hexagonal KCdCO3F in P-6m2, #187 by PBEsol => atomic volume 14.0 Å3/atom; vs observed: volume 14.44 Å³/atom (293 K, diffraction)
tetragonal CeAu2P2 in I4/mmm, #139 by PBEsol => atomic volume 18.4 Å3/atom
orthorhombic SrAuIn in Pnma, #62 by SevenNet-l3i5 (machine-learned potential) => atomic volume 27.2 Å3/atom
MnPd4 in P-1, +0.5% uniaxial strain along [010] by PBEsol => atomic volume 14.4 Å3/atom